Mg<sub>2</sub>PtLi (space group P6<sub>3</sub>/mmc)
functional: DFT-PBEsol
V/N: 17.5 A^3/atom

cubic perovskite caesium lead bromide, -2% equibiaxial strain in (111)
functional: SCAN
V/N: 40.9 A^3/atom
expt.: unstrained CsPbBr3 (Pm-3m): volume 40.45 Å³/atom (diffraction)

TeMoO<sub>6</sub> (space group P4/mmm), under an applied pressure of 7.5 GPa
functional: DFT-PBEsol
V/N: 13.1 A^3/atom

Ru3RhAl4 (space group P4/mmm), P4/mmm order with 50% unlike pairs
functional: rVV10
V/N: 13.7 A^3/atom

beta-Bi<sub>2</sub>Pd
functional: DFT-PBE
V/N: 25.5 A^3/atom
expt.: volume 24.46 Å³/atom (diffraction)

K2NiF4-type Ca2SiO4 (space group I4/mmm)
functional: MACE-MPA-0 (machine-learned potential)
V/N: 10.9 A^3/atom
expt.: Ca2SiO4 (P21/c): volume 12.32 Å³/atom (diffraction)

W2MoSi6 (space group C222)
functional: DFT-PBEsol
V/N: 13.3 A^3/atom

In6Se7 (space group P21/m)
functional: DFT (LDA)
V/N: 24.7 A^3/atom
expt.: In6Se7 (P21): volume 25.55 Å³/atom (diffraction)

ordered W<sub>0.5</sub>Mo<sub>0.5</sub>C (space group Pmm2), under uniaxial strain of +1.6% in the [010] direction
functional: DFT-PBEsol
V/N: 10.3 A^3/atom

ZrNb2CN2 (space group I4/mmm), +1.5% biaxial strain in the (110) plane
functional: DFT-PBEsol
V/N: 11.4 A^3/atom

InGa<sub>3</sub>Al<sub>2</sub>N<sub>6</sub> (space group Cm), +1% equibiaxial strain in (001)
functional: DFT-PBEsol
V/N: 11.8 A^3/atom

IrNiGe<sub>2</sub> (space group Pmn2<sub>1</sub>), +1% equibiaxial strain in (001)
functional: DFT-PBE
V/N: 15.2 A^3/atom

Zr6C5N (space group P-3m1)
functional: DFT-r2SCAN
V/N: 12.9 A^3/atom

CoPdSi<sub>4</sub> (space group R-3m)
functional: PET-OMat-S (machine-learned potential)
V/N: 14.5 A^3/atom

CuZnO<sub>2</sub> (space group P3m1)
functional: DFT-PBE
V/N: 12.1 A^3/atom

TiTaMo<sub>2</sub> (space group Fm-3m)
functional: MACE-MPA-0 (machine-learned potential)
V/N: 16.5 A^3/atom